Computed values

formula; symmetry; system; theory; remark; result; experiment
RuIr₂NbO₈; Cmm2; -; PBE; -; net moment 0.05 μB/atom; -
Hg₂SSe; P3m1; -; PET-OMAD-S (machine-learned potential); -; "shear modulus (Hill average) 13.65 GPa; Young's modulus (Hill average) 37.75 GPa; elastic constant C11 71.88 GPa; elastic constant C12 47.50 GPa; elastic constant C13 39.45 GPa; elastic constant C33 85.41 GPa"; -
Ti₂Cd; I4/mmm; -; PET-OMAD-S (machine-learned potential); -; volume 17.6 Å³/atom; volume 18.36 Å³/atom (diffraction)
Nb2VW3; Cmmm; -; SevenNet-0 (machine-learned potential); -; "shear modulus (Hill average) 40.61 GPa; Young's modulus (Hill average) 115.5 GPa"; -
Ga3Al2PAs4; R3m; +2% uniaxial strain along [0001]; TPSS; -; calculated band gap 0.88 eV; -
WReS4; P-6m2; at 1.5 GPa; r2SCAN+rVV10; -; net moment 0.14 μB/atom; -
rutile SnO2; P42/mnm; +1.2% shear strain between [001] and [100]; PBEsol; -; calculated smallest direct gap 0.875 eV; SnO2 (P42/mnm): band gap 3.6 eV (n-type)
InB2N2As; P3m1; -; r2SCAN+D3(BJ); -; density of states within about 0.2 eV of the Fermi level 0.122 states/eV per atom; -
MoSeTe; P6̄m2; +1.5% [112̄0]/[0001] shear strain; r2SCAN+rVV10; -; calculated smallest direct gap 0.539 eV; -
SnGeHf₂O₈; Cmm2; -; SevenNet-0+D3(BJ) (machine-learned potential); -; lowest optical phonon at the zone centre (negative if imaginary) 100.0 cm⁻¹; -
Cu2SnGeO6; R3; -; r2SCAN; doubtful: it includes the strain energy of another functional's geometry; energy of formation -1.24 eV/atom; -
zinc oxide (ZnO); -; -; PBE; -; hole mass (harmonic mean over directions) 0.447 m_e; hole mass 0.59 m_e (wurtzite, single value)
Al₃N₂P; P3m1; -; r2SCAN; doubtful: the result may have an error that comes from the set-up or the analysis; mean distance from the Al site to its first shell of neighbours 2.021 Å; -
Ga₈P₇As; F4̄3m; +2.25% isotropic strain within the (111) plane; PBE; -; calculated band gap 0.92 eV; -
GaAl₃N₄; Cm; +2.4% biaxial strain in (001), no Poisson relaxation; LDA; -; calculated smallest direct gap 3.202 eV; Al0.75Ga0.25N (alloy, wurtzite, P63mc): band gap 5.25 eV (film, 300 K, deep-UV photoluminescence)
MoGa₂B₂; Imm2; -; LDA; doubtful: the gap is so narrow that the bands may be crossed or inverted; calculated smallest direct gap 0.140 eV; -
RuCo₂NiSi₈; R3m; +2% isotropic strain within the (101̄0) plane; PET-OMat-S (machine-learned potential); -; volume 13.8 Å³/atom; -
GaAlP₂; R3m; -; GFN1-xTB (tight binding); without LO-TO splitting; top optical phonon 370 cm-1; -
InGaPAs; P3m1; +1% isotropic strain within the (0001) plane; GFN1-xTB (tight binding); -; volume 24.9 Å³/atom; -
Mg7Li; P-6m2; -1.5% biaxial strain in the (0001) plane, other dimensions held; PBEsol; -; "density of states within about 0.2 eV of the Fermi level 0.385 states/eV per atom; energy relative to the unstrained cell 3.479 meV/atom; mean in-plane stress, positive in tension -1.442 GPa"; -
KVSe₂; R3m; -; PET-OMat-S (machine-learned potential); -; lowest optical phonon at the zone centre (negative if imaginary) 99.62 cm⁻¹; -
RuCuGa; I4mm; -; WC; -; "density of states within about 0.2 eV of the Fermi level 0.960 states/eV per atom; mean Fermi velocity 2.984 10⁵ m/s"; -
rock-salt VC; Fm-3m; -; LDA; -; volume 8.5 Å³/atom; volume 9.14 Å³/atom (diffraction)
La₃Ti₂AlO₉; P4/mmm; -1% isotropic strain within the (100) plane; PET-MAD-S 1.6 (machine-learned potential); -; "energy relative to the unstrained cell 2.855 meV/atom; mean in-plane stress, positive in tension -3.939 GPa"; -